Benchmark for cubic CsSnCl3

### Band gap
| source | value | notes |
|---|---|---|
| PBEsol | 0.55 eV | calculated |
| BEEF-vdW | 1.37 eV | calculated |
| RPBE | 1.38 eV | calculated |
| DD-RSH-CAM with spin-orbit coupling | 1.19 eV | calculated |
| LDA | 0.24 eV | calculated |
| vdW-DF-cx | 0.73 eV | calculated |
| HSE06 | 1.14 eV | calculated |
| PBE | 0.69 eV | calculated |
| GW (G0W0 from LDA) | 1.61 eV | calculated |
| GW (G0W0 from HSE06) | 2.04 eV | calculated |
| DD-RSH-CAM with spin-orbit coupling, on the r²SCAN+rVV10 structure | 1.20 eV | calculated |
| r²SCAN | 0.99 eV | calculated |
| GLLB-SC, on the r²SCAN+rVV10 structure | 1.39 eV | calculated |
| LAK | 1.03 eV | calculated |
| expt. | 2.83 eV | cubic perovskite, powder, 300 K, UV-visible diffuse reflectance |

### Volume
| source | value | notes |
|---|---|---|
| LDA | 31.79 Å³/atom | calculated |
| revPBE+D3 | 35.06 Å³/atom | calculated |
| PBEsol | 33.51 Å³/atom | calculated |
| rVV10 | 34.67 Å³/atom | calculated |
| B3LYP | 36.96 Å³/atom | calculated |
| r²SCAN0 | 34.48 Å³/atom | calculated |
| HSE06 | 35.11 Å³/atom | calculated |
| HSE06+D3 | 33.65 Å³/atom | calculated |
| r²SCAN | 34.48 Å³/atom | calculated |
| HSEsol | 33.63 Å³/atom | calculated |
| PET-MAD-S 1.6+D3(BJ) (machine-learned potential) | 33.94 Å³/atom | calculated |
| PBE+D3 | 34.43 Å³/atom | calculated |
| PBE+SOC | 35.89 Å³/atom | calculated |
| PBE | 35.7 Å³/atom | calculated |
| expt. | 33.35 Å³/atom | diffraction |

### Lattice constant a
| source | value | notes |
|---|---|---|
| r²SCAN+rVV10 | 5.521 Å | calculated |
| B3LYP | 5.696 Å | calculated |
| HSE06+D3 | 5.521 Å | calculated |
| MS2 | 5.601 Å | calculated |
| HSE06 | 5.599 Å | calculated |
| LDA | 5.417 Å | calculated |
| optB86b-vdW | 5.54 Å | calculated |
| BEEF-vdW | 5.686 Å | calculated |
| PBE | 5.631 Å | calculated |
| LAK | 5.618 Å | calculated |
| PBEsol | 5.512 Å | calculated |
| vdW-DF2 | 5.704 Å | calculated |
| PBE0 | 5.603 Å | calculated |
| r²SCAN | 5.568 Å | calculated |
| expt. | 5.504 Å | diffraction |